When tetragonal Al1 Ni15 Si4 (P4/mmm) is calculated with r2SCAN, the PDOS(E<sub>F</sub>) of nickel 3d orbitals per eV per atom of Ni is 0.68, the PDOS(E<sub>F</sub>) of aluminum 3p orbitals per eV per atom of Al is 0.047 and the PDOS(E<sub>F</sub>) of silicon 3p orbitals per eV per atom of Si is 0.065.
When monoclinic Cd1 Cr1 F5 (C2/c) is calculated with r2SCAN+U, the formation energy per atom is -2.8 eV per atom.
We ran r2SCAN on orthorhombic Ca5 Mg3 (Cmmm) and found that its compression modulus is 23 GPa.
We ran r2SCAN on tetragonal Hf1 Pd6 Sb1 (P4/mmm) and found that its antimony 5p occupation number per atom is 3.2 and its centroid of the occupied Sb 5p PDOS (E<sub>F</sub> = 0) is -4.73 eV.
We ran r2SCAN+rVV10 on triclinic C<sub>10</sub>H<sub>14</sub>N<sub>2</sub>O<sub>3</sub> (P-1) and found that its average electron effective mass is 14.00 m₀.
When tetragonal Mg3 Ni1 Pd2 (P4/mmm) is calculated with r2SCAN, the volume magnetization μ<sub>0M</sub> is 0.032 T and the spin polarization P at the Fermi energy is 5 %.
When monoclinic Br1 Ge1 I2 Rb1 (Cm) is calculated with r2SCAN+rVV10 shifted to the HSE06 gap, the calculated absorption onset energy minus bandgap is 0.09 eV, the absorption threshold for vertical transitions at α = 10 μm⁻¹ is 1.88 eV, the direct optical absorption coefficient α at λ = 589 nm is 17 per μm and the ideal solar conversion efficiency of a 0.5 micron thick PV cell without phonon-assisted absorption is 28.7 %.
We ran r2SCAN on trigonal F6 Na1 Si1 Tl1 (P312) and found that its electron density-of-states effective mass is 2.1 m₀, its effective conduction band density of states (300 K) is 7.7e+19 per cm³, its ΔE to next CB is 1.10 eV, its hole effective mass m<sub>h</sub>* is 1.7 m₀, its hole DOS mass m<sub>dh</sub> is 3.3 m₀ and its hole effective density of states (Nv) at 300 K is 1.5e+20 per cm³.
We ran r2SCAN on rhombohedral platinum silicide (R-3m) and found that its calculated E<sub>gap</sub> is 0.0 eV. When PtSi (B31, Pnma) is measured, the band gap is 0 eV (a metal, no gap).
When monoclinic Ag5 Sb1 (C2/m) is calculated with r2SCAN, the real dielectric function ε<sub>1</sub>(633 nm) is -10 and the Im(ε) at 633 nm is 20.
When orthorhombic La1 Mg4 Ru1 (Pmma) is calculated with r2SCAN, the V<sub>zz</sub>(La) is 21.0 ×10²¹ V/m², the La quadrupolar asymmetry parameter η<sub>Q</sub> is 0.16, the La quadrupolar coupling constant C<sub>Q</sub> (absolute value) is 105 MHz, the frequency of the uppermost La NQR line is 22.3 MHz, the V<sub>zz</sub>(Ru) is 14.5 ×10²¹ V/m² and the Ru quadrupolar asymmetry parameter η<sub>Q</sub> is 0.23.
We ran r2SCAN+rVV10 on TlInAl2Cl8 (R-3) and found that its electron density-of-states effective mass is 2.0 m₀, its effective conduction band density of states (300 K) is 6.9e+19 per cm³, its ΔE to next CB is 0.23 eV, its hole effective mass m<sub>h</sub>* is 4.2 m₀, its hole DOS mass m<sub>dh</sub> is 5.2 m₀ and its hole effective density of states (Nv) at 300 K is 3e+20 per cm³.
We ran r2SCAN on monoclinic F6 Gd1 K2 Rb1 (C2/m) and found that its electron density-of-states effective mass is 0.39 m₀, its effective conduction band density of states (300 K) is 6.1e+18 per cm³, its energy difference from the first conduction band to the next with the same spin is 0.19 eV, its ΔE from CBM to opposite-spin CBM is 0.07 eV, its hole effective mass m<sub>h</sub>* is 38 m₀ and its hole DOS mass m<sub>dh</sub> is 21 m₀.
When TlBeMnTe3 (Cmcm) is calculated with r2SCAN+rVV10, the formation energy per atom is -0.4 eV per atom.
We ran r2SCAN on rhombohedral Br1 F2 Rb1 (R-3m) and found that its hull distance is 0.0 meV per atom, its cohesive energy per atom is 2.83 eV per atom and its mass density is 3.13 g cm⁻³.
We ran r2SCAN+U on BaV3O8 (P21/m) and found that its G-modulus is 32.9 GPa, its Young's modulus E is 85.7 GPa, its Poisson's ratio is 0.30, its mass density is 4.29 g cm⁻³, its bulk modulus is 68.1 GPa and its universal anisotropy index A^U is 1.8.
We ran HSE06 on orthorhombic La2 Se5 Zr1 (Pnma) and found that its calculated E<sub>gap</sub> is 1.4 eV.
We ran r2SCAN on TiCoNi2 (P4/mmm) and found that its mean Bader charge on titanium atoms is 1.43 e, its mean Bader charge on cobalt atoms is -0.40 e and its mean Bader charge on nickel atoms is -0.51 e.
When monoclinic Cu2 La1 Sn2 (P2<sub>1</sub>/m) is calculated with r2SCAN, the average volume per atom is 21 Å^3/atom. When Cu2 La1 Sn2 (P4/nmm) is measured, the volume is 20.94 Å³/atom (diffraction).
We ran r2SCAN on BaCr10S16 (P-1) and found that its V<sub>zz</sub>(Ba) is -5.45 ×10²¹ V/m², its Ba quadrupolar asymmetry parameter η<sub>Q</sub> is 0.12, its Ba quadrupolar coupling constant C<sub>Q</sub> (absolute value) is 31.1 MHz and its frequency of the uppermost Ba NQR line is 15.6 MHz.
We ran r2SCAN+rVV10 on monoclinic Bi1 Te1 Zr2 (P2<sub>1</sub>/c) and found that its plasma energy is 2.14 eV, its rms Fermi velocity ⟨v_F²⟩^(1/2) is 2.69 ×10⁵ m/s, its bulk resistivity × electron mean free path is 30.8 ×10⁻¹⁶ Ω m², its min. plasma freq. is 1.63 eV, its maximum plasma frequency is 2.64 eV and its ρλ along the most favorable axis is 22.0 ×10⁻¹⁶ Ω m².
We ran r2SCAN+rVV10 on monoclinic Am1 Ce5 P6 (C2/m) and found that its magnetization M is 0.0 μB per atom.
When tetragonal La2 Pd1 Rh3 Sn4 (P-4m2) is calculated with r2SCAN, the interband contribution to ε<sub>2</sub> at 0.5 eV is 88, the interband contribution to ε<sub>2</sub> at 0.75 eV is 48, the interband contribution to ε<sub>2</sub> at 1 eV is 29, the interband contribution to ε<sub>2</sub> at 1.25 eV is 18, the interband contribution to ε<sub>2</sub> at 1.5 eV is 11 and the interband contribution to ε<sub>2</sub> at 2 eV is 12.
We ran r2SCAN+rVV10 on triclinic C<sub>16</sub>H<sub>12</sub>N<sub>2</sub>O (P-1) and found that its NN H–O separation is 1.00 Å, its NN C–H separation is 1.08 Å, its shortest C–C bond length is 1.22 Å and its NN C–N separation is 1.33 Å.
When Hf4AlC2 (Cmcm) is calculated with r2SCAN, the compression modulus is 168 GPa.
We ran r2SCAN+rVV10 on KCeTeBr2 (Cmcm) and found that its hull distance is 69 meV per atom, its cohesive energy per atom is 4.06 eV per atom, its mass density is 4.18 g cm⁻³ and its formation enthalpy with spin-orbit coupling is -1.903 eV per atom.
We ran r2SCAN on Ac2PH2I (P-3m1) and found that its NN Ac–H separation is 2.52 Å, its NN Ac–P separation is 3.10 Å and its NN H–I separation is 3.39 Å.
We ran r2SCAN+rVV10 shifted to the HSE06 gap on Sr3Ce2ZrP6 (C2/m) and found that its real part of the refractive index at 589 nm with the electric field 5° off the a axis is 3.32, its refractive index for 589 nm light polarised parallel to the b-axis is 3.36 and its n (λ = 589 nm, E nearly ⊥ ab) is 3.04.
When trigonal Ag1 Cr1 Mo2 O8 (P-3m1) is calculated with r2SCAN+U, the silver 4d occupation number per atom is 9.9, the centre of gravity of the occupied Ag 4d states with respect to the top of the valence band is -1.19 eV, the chromium 3d occupation number per atom is 4.0, the centre of gravity of the occupied Cr 3d states with respect to the top of the valence band is -2.51 eV, the molybdenum 4d occupation number per atom is 3.4 and the centre of gravity of the occupied Mo 4d states with respect to the top of the valence band is -4.71 eV.
When rhombohedral Ca1 In2 Sb2 (R-3m) is calculated with r2SCAN+rVV10, the indium 5s occupation number per atom is 1.1, the centroid of the occupied In 5s PDOS (E<sub>F</sub> = 0) is -6.38 eV, the indium 5p occupation number per atom is 1.8, the antimony 5s occupation number per atom is 1.6, the centroid of the occupied Sb 5s PDOS (E<sub>F</sub> = 0) is -9.88 eV and the antimony 5p occupation number per atom is 4.0.
When Y3Ag4Sn4 (Immm) is calculated with r2SCAN, the average interband ε₂ between 800 and 2500 nm is 20.
We ran r2SCAN on monoclinic Au1 Ga2 Zn5 (Cm) and found that its gallium 4p occupation number per atom is 3.0 and its centroid of the occupied Ga 4p PDOS (E<sub>F</sub> = 0) is -3.77 eV.